Calculated properties

Within PBEsol, InSi2SbO8 in I-4m2 is found to have an average volume per atom of 10.8 Å³ per atom.

Cs6OCl4 in R-3c (+1.6% uniaxial strain along [11-20]) was studied in PBEsol, where its unit-cell parameter a equals 13.13 Å, its c lattice constant equals 16.47 Å, its D_calc equals 3.831 g/cm3, its mean distance to the closest neighbouring atom equals 3.054 Å, its shortest O nearest-neighbour distance equals 2.811 Å and its maximum first-shell O–neighbour separation r_max equals 2.825 Å. As measured, unstrained Cs6OCl4 (R-3c) has a = 13.247, c = 16.58 Å (diffraction).

Within PBEsol, Mg6ZnO7 in C2/m, #12 (remark: doubtful) is found to have a hole conductivity effective mass (directional harmonic mean) of 1.326 m0.

Within PBEsol, CsNaBeF4 in P6_3, #173 is found to have a ΔEf of -3.00 eV atom⁻¹.

Within LAK, Ag5AuIn2 in C222 (-1.6% uniaxial strain along [010]) (remark: doubtful: the k-mesh, or the interpolation on it, may be too coarse) is found to have an electronic DOS in a window of about ±0.2 eV centered on the Fermi energy of 0.291 states/eV per atom.

Within MACE-MPA-0 (machine-learned potential), NbN in I41md is found to have an average volume per atom of 11.0 Å³ per atom. As measured, NbN (Fm-3m) has a volume of 10.50 Å³/atom (diffraction).

YPaO4 in I4_1/amd, #141 (+4.5% (001) biaxial strain) was studied in r2SCAN+D3(BJ), where its static k value equals 30.2.

HgMg2SeTe2 in P3m1, #156 (+2.4% (0001) biaxial strain) was studied in PET-OMAD-S+D3(BJ) (machine-learned potential), where its total energy per atom referenced to zero strain equals 7.247 meV per atom and its mean biaxial stress (tension positive) equals 1.678 GPa.

CrMoCN in P3m1, #156 (-2% (0001) biaxial strain) was studied in PBEsol, where its unit-cell parameter a equals 2.914 Å, its c lattice constant equals 5.803 Å, its D_calc equals 6.770 g/cm3, its mean distance to the closest neighbouring atom equals 1.871 Å, its shortest Cr nearest-neighbour distance equals 1.815 Å and its maximum first-shell Cr–neighbour separation r_max equals 1.881 Å.

Within PBE, AlN in Fm-3m is found to have a GH of 220.3 GPa, an isotropic Young's modulus in the Voigt–Reuss–Hill (VRH) scheme of 509.5 GPa, a ΔE relative to the WZ phase of 160.0 meV per atom, a Poisson's ratio (Voigt–Reuss–Hill average) of 0.156 and a longitudinal sound speed in the polycrystalline material of 11.55 km/s. As measured, AlN (P63mc) has a shear modulus of 127 GPa (ceramic), a Poisson's ratio of 0.24 (ceramic, 298 K, hot-pressed) and a longitudinal speed of sound of 10.72 km/s (ceramic, hot pressed, 2 um grains, 1% voids). As measured, AlN (wurtzite, P63mc) has a Young's modulus of 300 GPa (ceramic).

CuCoAl2 in Fm-3m, #225 was studied in LDA, where its electronic DOS in a window of about ±0.2 eV centered on the Fermi energy equals 0.525 states/eV per atom and its mean Fermi speed equals 5.498 10⁵ m/s.

Within GFN1-xTB (tight binding), Al7PAs6 in R3, #146 is found to have an average volume per atom of 21.6 Å³ per atom.

A-type yttrium(III) oxide in P-3m1, #164 was studied in PBE, where its average volume per atom equals 13.8 Å³ per atom. Experimentally, Y2O3 (Ia-3) has a volume of 14.91 Å³/atom (diffraction).

Within WC, stannite copper manganese tin sulfide in I-42m, #121 (+0.75% (100) biaxial strain) is found to have an electronic DOS in a window of about ±0.2 eV centered on the Fermi energy of 0.104 states/eV per atom, a spin polarisation of the electronic states near the Fermi level of 17.07 % and a highest spin moment of any atom of 4.252 Bohr magnetons. Experiment gives Cu2MnSnS4 (I-42m) an ordered moment of 4.28 μB (for Mn, at 2 K, by neutron diffraction, on a single crystal).

YHfRu2 in P4/mmm (on the lattice of ScHfRu2) was studied in PBE, where its mean distance to the closest neighbouring atom equals 2.766 Å and its average nearest-neighbor distance at the 8-coordinate Y site equals 2.854 Å.

Within PBE, Cu2InGaO4 in P-3m1, #164 is found to have a c33 of 368.8 GPa, a c44 of 23.70 GPa, a Poisson's ratio (Voigt–Reuss–Hill average) of 0.355, a longitudinal sound speed in the polycrystalline material of 5.526 km/s, a polycrystalline transverse sound velocity of 2.618 km/s and a Debye characteristic temperature from elastic data of 374.8 K.

Within PBEsol, SrZn2Sb2 in P-3m1, #164 is found to have an average volume per atom of 26.4 Å³ per atom. When it is measured, the volume is 27.06 Å³/atom (diffraction).

Within PBE, SiC in P63mc (+0.8% biaxial strain in the (0001) plane) is found to have a unit-cell parameter a of 3.119 Å, a c lattice constant of 40.44 Å, a D_calc of 3.126 g/cm3, a mean distance to the closest neighbouring atom of 1.902 Å, a shortest C nearest-neighbour distance of 1.899 Å and a maximum first-shell C–neighbour separation r_max of 1.908 Å. Experiment gives unstrained SiC (hexagonal, P63mc) a density of 3.17 g/cm³ (single crystal).

ZrVN2 in P4/mmm, #123 was studied in MS2 (remark: doubtful), where its average volume per atom equals 10.8 Å³ per atom.

Within MACE-MPA-0 (machine-learned potential), SnGe2SiO8 in C2/m, #12 (+0.5% (001) biaxial strain) is found to have an average volume per atom of 10.0 Å³ per atom.

nickel in Fm-3m, #225 was studied in PBE+SOC, where its electronic DOS in a window of about ±0.2 eV centered on the Fermi energy equals 1.671 states/eV per atom, its mean Fermi speed equals 2.769 10⁵ m/s and its highest spin moment of any atom equals 0.670 Bohr magnetons. In experiments on it, the ordered moment is 0.62 μB (for Ni, neutron scattering).

InAlPAs in Pmm2, #25 was studied in SCAN, where its calculated Eg^dir equals 1.255 eV.

LuI2 in Fm-3m, #225 was studied in PBEsol, where its average volume per atom equals 32.8 Å³ per atom.

Within PBE, Cs4WTeO6 in P3, #143 (under +4.5% shear between [1-100] and [11-20]) (remark: doubtful) is found to have a hole conductivity effective mass (directional harmonic mean) of 1.282 m0.

Within r²SCAN, B2 PdAl is found to have an electronic DOS in a window of about ±0.2 eV centered on the Fermi energy of 0.301 states/eV per atom, a mean Fermi speed of 10.94 10⁵ m/s and a melting point of 1770 K. In experiments on it, the melting point is 1918 K.

Within PBEsol, MoAl5 in P6322 (-1% uniaxial strain along [0001]) is found to have an electronic DOS in a window of about ±0.4 eV centered on the Fermi energy of 0.199 states/eV per atom, a total energy per atom referenced to zero strain of 1.222 meV per atom and a σ (uniaxial, tension positive) of -2.647 GPa.

NaAgO in I4/mmm was studied in PBE, where its average electron effective mass equals 0.53 m0.

Within GW (G0W0 from PBE), HgZn2S2Se in P3m1, #156 is found to have a calculated Eg^dir of 1.284 eV.

MgCu2 in P6/mmm, #191 was studied in PBEsol, where its average volume per atom equals 14.0 Å³ per atom. Experiment gives MgCu2 (Fd-3m) a volume of 14.42 Å³/atom (diffraction).

Cs2RbBr3 in I4/mmm, #139 was studied in SevenNet-l3i5 (machine-learned potential), where its GH equals 3.13 GPa, its isotropic Young's modulus in the Voigt–Reuss–Hill (VRH) scheme equals 8.51 GPa, its c11 equals 14.46 GPa, its c12 equals 12.22 GPa, its c13 equals 3.81 GPa and its c33 equals 23.46 GPa.

niobium(IV) oxide in I4_1/amd, #141 (-1.5% (110) biaxial strain) was studied in PET-OMAD-S (machine-learned potential), where its total energy per atom referenced to zero strain equals 4.146 meV per atom and its mean biaxial stress (tension positive) equals -3.822 GPa.

Within PBE, ScInN2 in P4/mmm, #123 (uniaxial strain ε = +1.2% along [110]) is found to have a lowest zone-centre optic mode frequency (negative when imaginary) of 134.7 cm-1.